Computed values

Calculations on the (001) surface of BiAsO4 (I41/a) (5.8 Å film) with DFT-PBEsol yield an ionization potential of 7.23 eV.

Calculations on an isolated sheet of In2TeSe (#160) (layer count 1) with PBE+D3 (remark: doubtful) yield an ionization potential of 5.42 eV.

With PBE+D3(BJ), we obtain for an isolated sheet of 2H-WSSe (#186) (number of layers: 3) (remark: doubtful) an ionization potential of 3.67 eV.

With DFT-r2SCAN, we obtain for an isolated sheet of alpha-stannous oxide (number of layers: 2) an ionization potential of 4.70 eV. Experimentally, SnO (P4/nmm) has an ionisation energy of 4.65 eV (film, p-type, measured in air, photoelectron spectroscopy in air).

Calculations on the (100) surface of Ge2Si (Pmn21) (5.9 Å film, hydrogen-capped) with RPBE yield an ionization potential of 4.59 eV.

With DFT-PBE, we obtain for the (100) facet of zinc metasilicate (#12) (thickness t = 11.8 Å) an ionization potential of 6.34 eV.

With DFT-PBEsol, we obtain for the (11-20) facet of CdHgS2 (#156) (thickness t = 6.2 Å) an ionization potential of 5.93 eV.

With DFT-PBE, we obtain for a thin (001)-oriented layer of hafnium dioxide (approximately 8 Å thick, with Si on the outermost Hf sites) an ionization potential of 7.25 eV.

With DFT (LDA), we obtain for an isolated sheet of Ge2SSe (#11) (layer count 1) an ionization potential of 4.46 eV. Measurements on Ge2SSe (alloy, Pnma) find an ionisation energy of 5.6 eV (XPS).

Calculations on an isolated sheet of GeSiP2 (#8) (layer count 1) with PBE+D3 (remark: doubtful) yield an ionization potential of 5.54 eV.

Calculations on a (001) film of ScN (about 14 Å thick) with DFT-PBE yield an ionization potential of 3.58 eV.

With DFT-PBE, we obtain for the (110) facet of KTlI2 (#123) (thickness t = 9.2 Å) an ionization potential of 5.18 eV.